Simulation summary

r²SCAN gives ZrRh3 in R-3m an electronic DOS in a window of about ±0.4 eV centered on the Fermi energy of 0.834 states/eV per atom and an ω$_{max}$(Γ) of the simulation cell of 224.6 1/cm. r²SCAN gives HfTaV$_2$Ge$_2$ in P4mm an electronic DOS in a window of about ±0.2 eV centered on the Fermi energy of 0.357 states/eV per atom, a directionally averaged bare plasma frequency of 3.419 eV, a ħω_p,ab of 3.837 eV, a bare c-axis plasma frequency ω$_p$,c of 2.369 eV, a mean ρ$_0$ × λ over crystal directions of 19.95 10⁻¹⁶ Ω m² and a resistivity–mean free path product in the basal plane of 16.12 10⁻¹⁶ Ω m². revTPSS gives CsZnInBr5Cl in P1 a theoretical E$_{gap}$ of 3.15 eV. PET-OMAD-S (machine-learned potential) gives Mg2Zn3CdSe4Te2 in P1 a formation enthalpy of -0.72 eV atom⁻¹. rVV10 gives Li2HfCl6 in R-3 (-2% uniaxial strain along [11-20]) a min. optical phonon freq. at Γ (imag. as negative) of 83.04 1/cm. HSE gives Sc$_2$TiZn$_6$ in P6/mmm an electronic DOS in a window of about ±0.2 eV centered on the Fermi energy of 0.386 states/eV per atom, a spin polarization ratio near the Fermi energy of 7.48 % and a largest atomic spin magnetic moment of 1.080 μ_B. MACE-MPA-0 (machine-learned potential) gives Tl$_2$PBi in I$\bar{4}$2d a bulk modulus of 35 GPa. r²SCAN gives Sr$_2$Ir$_2$GaSn in P4mm a formation enthalpy of -0.56 eV atom⁻¹. PET-OMAD-S (machine-learned potential) predicts that ZrAuAl in P63/mmc (+3% uniaxial strain along [11-20]) (remark: without LO-TO splitting) has a highest phonon wavenumber at q = 0 (without LO–TO splitting) of 316 1/cm. GGA-PBEsol gives ZrVSb in I4/mmm (remark: without LO-TO splitting) a highest phonon wavenumber at q = 0 (without LO–TO splitting) of 292 1/cm. Experimentally, VIr (P4/mmm) has a volume of 14.00 Å³/atom (diffraction). HSE12s predicts that VIr in C2/m has a mean atomic volume of 13.3 A^3/atom. r²SCAN predicts that NaAuSrSe$_2$ in P2/c has a mean distance d$_{avg}$ of the 6 nearest atoms from the Sr site of 3.155 Å. HSE gives Sr$_6$Se$_3$TeS$_2$ in C2/m a formation enthalpy of -2.21 eV atom⁻¹. r²SCAN gives ZrHfNb$_2$N$_4$ in P3m1 a phonon-limited basal-plane resistivity at 300 K of 76.48 μΩ cm, an e-ph resistivity at 300 K (I ∥ c) of 58.64 μΩ cm, an electron-phonon mass enhancement parameter λ of 0.388 and an electron mean free path λ (300 K) of 4.352 nm. HSE gives HgZn4SeTe4 in Cm (+0.75% biaxial strain in the (001) plane) a theoretical E$_{gap}$ of 1.32 eV. r²SCAN gives TiPt2 in I4/mmm (on the lattice of HfPt2) an electronic DOS in a window of about ±0.2 eV centered on the Fermi energy of 0.696 states/eV per atom, an average band velocity magnitude at E$_F$ of 2.975 10⁵ m/s, a directionally averaged bare plasma frequency of 4.025 eV, a ħω_p,ab of 4.332 eV, a bare c-axis plasma frequency ω$_p$,c of 3.329 eV and a mean ρ$_0$ × λ over crystal directions of 14.00 10⁻¹⁶ Ω m².